DFT results

According to PET-OMAD-S (machine-learned potential), Cu2GeS3 (#44) has a volume of 17.9 A^3/atom.
According to r2SCAN, SiBr3 (R-3) (at 4 GPa) has a calculated electronic band gap of 4.25 eV.
According to LDA, η-AuSn4 (#68) has a calculated electronic band gap of 0.00 eV.
At the HSEsol level, CaYCuZn (#216) (remark: without LO-TO splitting) shows a highest Γ-point phonon frequency of 207 1/cm.
At the HSE06 level, AgAlTe2 (I-42d) shows a calculated electronic band gap of 2.09 eV. In experiments on AgAlTe2 (I-42d), the band gap is 2.27 eV (300 K, room-temperature measurement quoted from Tell et al.).
At the HSE06 level, Rh2AgCu3 (#123) shows a total magnetic moment per atom of 0.40 μB/atom.
According to N12-SX, ScYIr4 (#216) has a volume of 17.4 A^3/atom.
According to r2SCAN, TiVMoCu (#216) has a volume of 14.1 A^3/atom.
At the PBEsol level, Zr2CuGe (#123) shows a minimum optical phonon frequency ω_min at the Γ point (imaginary modes negative) of 64.15 1/cm.
According to MACE-MPA-0 (machine-learned potential), Pb4ZnSSe4 (#160) has a volume of 35.1 A^3/atom.
At the HSE06 level, MgCd2Te3 (#156) shows a calculated minimum vertical band gap of 1.909 eV.
At the PBEsol level, HfTi4Mn (C2/m) shows a formation energy per atom of -0.09 eV per atom.
At the r2SCAN level, In2Ga2P3Bi (#160) shows a formation energy per atom of -0.25 eV per atom.
According to LDA, Ti3S2Te4 (#156) has a density of states within about 0.2 eV of the Fermi energy of 0.462 states/eV per atom.
At the HSE06 level, Sr2MgAg (#160) shows a density of states within about 0.2 eV of the Fermi energy of 0.617 states/eV per atom and a mean Fermi velocity ⟨vF⟩ of 5.893 10⁵ m/s.
At the PBEsol level, Lu2RuNi3 (#166) shows a volume of 14.7 A^3/atom.
At the PBEsol level, LaAlGe (#109) shows a formation energy per atom of -0.74 eV per atom.
According to HISS, CdAl4P4Te (#160) has a volume of 22.5 A^3/atom.
At the PBEsol+DMFT level, V3Se2 (#139) (on the lattice of V3Te2) shows a maximum PM-phase persistent d-shell moment of 0.373 μB, a largest instantaneous d-electron local moment of 1.996 μB and a quasiparticle mass enhancement of 1.423.
At the HLE17 level, Rh2O3(II)-type In2O3 shows a calculated minimum vertical band gap of 1.847 eV. Experimentally, In2O3 (cubic, Ia-3) has a band gap of 2.8 eV.
At the r2SCAN+D3(BJ) level, PtNiSe4 (#12) (on the lattice of PtNiS4) shows a calculated electronic band gap of 0.00 eV.
At the rVV10 level, SbAs2P9 (P1) shows a formation energy per atom of 0.09 eV per atom.
At the PET-OMAD-S+D3(BJ) (machine-learned potential) level, wurtzite MgTe (-1.5% biaxial strain in the (0001) plane) shows a strain energy of 2.643 meV per atom and an avg. in-plane stress (+ = tension) of -0.909 GPa.
According to MS-B86bl, Ta3Pd (#65) has a calculated electronic band gap of 0.00 eV.
At the WC level, Nb3Mo3IrAl (R3) (remark: doubtful: the average over energy may be far from the value at the Fermi level itself, and can even change the other way) shows a density of states within about 0.2 eV of the Fermi energy of 1.165 states/eV per atom.
According to HSE06, CaGaAlS4 (P4/nbm) has a volume of 22.2 A^3/atom.
At the MACE-MPA-0 (machine-learned potential) level, TlIn3Br4 (#65) shows a volume of 38.5 A^3/atom.
At the rVV10 level, HfSnSe2Te2 (#12) (+1% biaxial strain in the (100) plane) shows a unit-cell parameter a of 14.35 Å, a unit-cell edge length b of 3.970 Å, a unit-cell edge length c of 7.382 Å, a density of 6.501 g/cm³, an avg. NN distance rNN of 2.848 Å and a shortest Sn–neighbor distance in the first coordination shell of 2.940 Å.
At the r2SCAN+rVV10 level, LaInN (#129) shows a formation energy per atom of -0.79 eV per atom.
At the r2SCAN level, HfSi2C3 (#44) (remark: without LO-TO splitting) shows a highest Γ-point phonon frequency of 800 1/cm.
At the r2SCAN level, Ca4Ag3AuSb4 (#44) shows a density of states within about 0.4 eV of the Fermi energy of 0.082 states/eV per atom.
According to LDA, Ga2Al3As5 (#8) (-2.4% uniaxial strain along [100], other dimensions held) has a strain energy of 6.054 meV per atom and a stress along the uniaxial loading direction (positive for tension) of -3.681 GPa.